Calculated properties

[r2SCAN] alpha-ZrSi: ΘD (elastic) = 532.3 K
[PBEsol] YSc₂In₃N₆ [No. 5] (remark: doubtful): hole effective mass mh* harmonically averaged over directions = 0.746 m_0
[LDA] Sn2HfGeSi2N8 [Pm], -1.6% biaxial strain in the (001) plane: total energy per atom referenced to zero strain = 5.021 meV per atom, average of the two in-plane principal stresses (tension taken as positive) = -3.797 GPa
[r2SCAN] GaAlO₃ [No. 167]: electron effective mass = 0.34 m_0
[LDA] Ag₂PdH₄ [No. 139]: frequency of the lowest Γ-point optical mode (negative values denote imaginary frequencies) = -341.0 cm⁻¹
[HSE06] CdI₂, nanosheet, biaxial in-plane strain ε = +2.25%: ionization energy = 7.10 eV
[revTPSS] LaBiRu₂O₆ [No. 146] (remark: doubtful: it includes the strain energy of another functional's geometry): formation energy per atom = -1.53 eV/atom
[PBEsol] CdNi₃O₄ [No. 221]: formation energy per atom = -0.45 eV/atom
[vdW-DF-cx] BaNi₂P₂O₈ [No. 148], biaxial ε∥ = +0.5%, (10-10) plane: largest atomic spin magnetic moment = 1.547 μ_B; vs observed: unstrained BaNi2P2O8 (R-3): ordered moment 2 μB (for Ni, 4.2 K, neutron diffraction)
[optB86b-vdW] face-centered cubic Ag: single-crystal elastic constant C44 = 49.20 GPa, polycrystalline Poisson's ratio ν (Hill average) = 0.364, longitudinal wave velocity of the polycrystalline aggregate = 3.789 km s⁻¹, shear sound speed (polycrystalline) = 1.751 km s⁻¹, ΘD (elastic) = 227.9 K; vs observed: C44 46.1 GPa (fcc, 298 K), Poisson's ratio 0.367 (293 K, isotropic aggregate), longitudinal speed of sound 3.65 km/s (polycrystal, 295 K), transverse speed of sound 1.61 km/s (isotropic), Debye temperature 215 K (representative value)
[WC] Li₂CrSe₂ [No. 115] (remark: doubtful: it includes the strain energy of another functional's geometry): formation energy per atom = -0.77 eV/atom
[PET-OMAD-S (machine-learned potential)] PtPdGe₂ [No. 26]: volume per atom = 16.0 Å^3/atom